Computed values

InGa3NAs3 [Pm] (+3% biaxial strain parallel to (010), zero out-of-plane strain) was studied in HSE06 hybrid DFT, where its calculated E_gap equals 0.0 eV.

ScGeTe3 [P-31m] was studied in SCAN+rVV10, where its calculated E_gap equals 0.6 eV.

ZrAu5Sb [P4/mmm] (in the ZrPt5Sb lattice) was studied in DFT (PBEsol), where its calculated E_gap equals 0.0 eV.

Y2InCu3O6 [C2/m] was studied in HSE06 hybrid DFT, where its calculated E_gap equals 3.3 eV.

Within DD-r2SCANH+SOC, KAgH2F4 [I422] is found to have a calculated E_gap of 8.1 eV.

Zn2SnGeAs4 [I-4] was studied in HSE06 hybrid DFT, where its calculated E_gap equals 0.9 eV.

Within GW (G₀W₀@r2SCAN), ordered Ca0.8Sr0.2O [I4/m] is found to have a calculated E_gap of 5.8 eV.

Within HSE06 hybrid DFT, Pb4Sn2S3Se3 [C2/m] is found to have a calculated E_gap of 0.4 eV.

Mg7BeSe8 [P3m1] was studied in mBEEF, where its calculated E_gap equals 3.8 eV.

Within PBEsol+D3(BJ), ZnAl2Se4 [I-42m] is found to have a calculated E_gap of 2.0 eV. Experimentally, ZnAl2Se4 (I-4) has a band gap of 3.52 eV (13 K, optical energy gap).

SiO2 [I-42d] was studied in GAM, where its calculated E_gap equals 5.6 eV. Measurements on SiO2 (phase not stated) find a band gap of 9.0 eV (300 K).

Within AM05, Zr2Pt2GaSb [I-42d] (at 1 GPa) is found to have a calculated E_gap of 1.1 eV.

Within MS2, BaSbO3 [R-3] (under biaxial strain of -0.75% in the (11-20) plane) is found to have a calculated E_gap of 0.9 eV. Experiment gives unstrained BaSbO3 (breathing-distorted cubic perovskite, Fm-3m) a smallest direct gap of 2.54 eV (powder, 300 K, diffuse reflectance spectroscopy).

Within PBEsol+DMFT, Hf2RuAl3 [R-3m] is found to have a calculated E_gap of 0.0 eV.

Cs2ZrBr6 [P-3m1] was studied in WC, where its calculated E_gap equals 2.7 eV. In the lab, Cs2ZrBr6 (Fm-3m) shows an optical gap of 3.76 eV (nanostructure, UV-visible absorption onset).

TiTaAlN [P-6m2] was studied in HSE06 hybrid DFT, where its calculated E_gap equals 0.0 eV.

LiMnBr4 [I-4] was studied in HSE06 hybrid DFT, where its calculated E_gap equals 1.9 eV.

In3Ga2P2Sb3 [R3m] (+1% uniaxial strain along [0001], other dimensions held) was studied in HSE06 hybrid DFT, where its calculated E_gap equals 0.0 eV.

Pd5SnSi [P4/mmm] was studied in r2SCAN+SOC, where its calculated E_gap equals 0.0 eV.

Within HSE06 hybrid DFT, AuPd [P3m1] is found to have a calculated E_gap of 0.0 eV.

Within HSE06 hybrid DFT, SrAl [I4/mmm] is found to have a calculated E_gap of 0.0 eV.

Within r2SCAN+SOC, RbMgAuS2 [Cmme] is found to have a calculated E_gap of 2.4 eV.

ordered Mg0.5Zn0.5O [Cmmm] (under biaxial strain of -1.5% in the (001) plane) was studied in MS1, where its calculated E_gap equals 2.4 eV. In experiments on Mg0.5Zn0.5O (alloy), the band gap is 4.5 eV (film).

Ca2LaNbO6 [R3] (-2% biaxial strain in the (0001) plane) was studied in r2SCANh, where its calculated E_gap equals 5.1 eV.

Sr2Ni2In3Sn3 [C2] was studied in HSE06 hybrid DFT, where its calculated E_gap equals 0.0 eV.

Ga2TaAsO8 [Cmmm] was studied in HISS, where its calculated E_gap equals 4.0 eV.

Sc2YAl2N5 [R3m] was studied in HSE06 hybrid DFT, where its calculated E_gap equals 1.2 eV.

Sc2OS2 [Cmc2_1] was studied in r2SCAN meta-GGA, where its calculated E_gap equals 2.1 eV.

Within PBE0, Na2PbSnCl6 [R3] (under uniaxial strain of -1% in the [0001] direction) is found to have a calculated E_gap of 5.0 eV.

Within HSE06 hybrid DFT, SrAgGa3 [I4mm] is found to have a calculated E_gap of 0.0 eV.

Ga7P3As2Sb2 [R3m] (under +1.2% shear between [11-20] and [0001]) was studied in HISS, where its calculated E_gap equals 0.7 eV.

Within BLYP, Ti2CuAl [Amm2] (in the Sc2CuAl lattice) is found to have a calculated E_gap of 0.0 eV.